CoRh₂Se₄ (space group #227); r2SCAN+rVV10; heat of formation: -0.5 eV atom⁻¹
CsLaCl4 (space group Cmc21); r2SCAN0; heat of formation: -2.7 eV atom⁻¹
Sr2CuAuAs2 (space group Pmmn); r2SCAN+rVV10; heat of formation: -1.0 eV atom⁻¹
AsHF6 (space group P1); r2SCAN+D4; heat of formation: -2.1 eV atom⁻¹
CoIrSe₂Br₄ (space group #43); r2SCAN+rVV10; heat of formation: -0.3 eV atom⁻¹
Rb₂Tl₂Al₃F₁₃ (space group #10); r2SCAN+rVV10; heat of formation: -3.4 eV atom⁻¹
Co₄Ta₅Te₆ (space group #164); r2SCAN+rVV10; heat of formation: -0.3 eV atom⁻¹
Ta₈W₃Re₅Se₂ (space group #99); r2SCAN+rVV10; heat of formation: -0.4 eV atom⁻¹
BaIr₄B₄ (space group #87), spin-paired calculation; DFT-r2SCAN; heat of formation: -0.4 eV atom⁻¹
perovskite RbCuF₃ (space group #140); DFT-r2SCAN; heat of formation: -2.4 eV atom⁻¹
MgReO₄ (space group #12); DFT-r2SCAN; heat of formation: -2.2 eV atom⁻¹
ZrNi₅ (space group #191); DFT-r2SCAN; heat of formation: -0.3 eV atom⁻¹ [experiment: ZrNi5 (F-43m): formation enthalpy = -210 kJ/mol]
CaCu₃Ir₄O₁₂ (space group #204); DFT-r2SCAN; heat of formation: -1.1 eV atom⁻¹
BaAc₂P₂ (space group #129); DFT-PBE; heat of formation: -1.2 eV atom⁻¹
NaSn3Ge2 (space group P-421m); DFT-r2SCAN; heat of formation: 0.0 eV atom⁻¹
B2 RhBe; DFT-PBE; heat of formation: -0.6 eV atom⁻¹
RaLaMn₂O₆ (space group #123); DFT-r2SCAN; heat of formation: -2.7 eV atom⁻¹
TlBaAcCuO₅ (space group #4); DFT-r2SCAN; heat of formation: -2.1 eV atom⁻¹
Ba2AcBiO6 (space group I4/m); DFT-HSE06; heat of formation: -2.3 eV atom⁻¹
Lu₂O₂Te (space group #62), spin-paired calculation; DFT-r2SCAN; heat of formation: -3.2 eV atom⁻¹
Y₃Zr₇Si₈ (space group #189); DFT-r2SCAN; heat of formation: -0.8 eV atom⁻¹
Rh₄Pt₄Sb (space group #65); DFT-r2SCAN; heat of formation: -0.1 eV atom⁻¹
gamma-PdCl₂; r2SCAN+rVV10; heat of formation: -0.7 eV atom⁻¹ [experiment: PdCl2 (phase not stated): formation enthalpy = -40.5 kcal/mol, or -0.585 eV/atom (298 K)]
PdPtAu₂Zn₄ (space group #123); DFT-PBE; heat of formation: -0.4 eV atom⁻¹